DFT results

As measured, unstrained MnCoSi (Pnma) has an ordered moment of 2.6 μB (for Mn, 4.2 K, neutron diffraction). r2SCAN meta-GGA gives TiNiSi-type MnCoSi (+1% uniaxial strain along [010]) a density of states within about 0.4 eV of the Fermi energy of 0.308 states/eV per atom, a spin polarisation of the electronic states near the Fermi level of -3.48 %, a highest spin magnetic moment among all atomic sites of 3.435 μ_B, an E(ε) − E(0) of 0.697 meV atom⁻¹ and a tension-positive uniaxial stress of 1.980 GPa. GLLB-SC predicts that rock-salt BaO (space group Fm-3m) has a hole effective mass m_h* harmonically averaged over directions of 0.962 mₑ. HSE06 hybrid DFT gives ilmenite-type ZnSiO3 (space group R-3) (+2% biaxial strain in the (10-10) plane, other dimensions held) a theoretical smallest valence-to-conduction band gap at the same k-point of 5.583 eV, an E(ε) − E(0) of 9.527 meV atom⁻¹ and a direction-averaged in-plane stress σ_ip (positive for tension) of 8.354 GPa. GGA-PBEsol predicts that Li4HF3 (space group Pm-3m) (+1.5% uniaxial strain along [111]) has a CBM effective mass of 1.24 mₑ.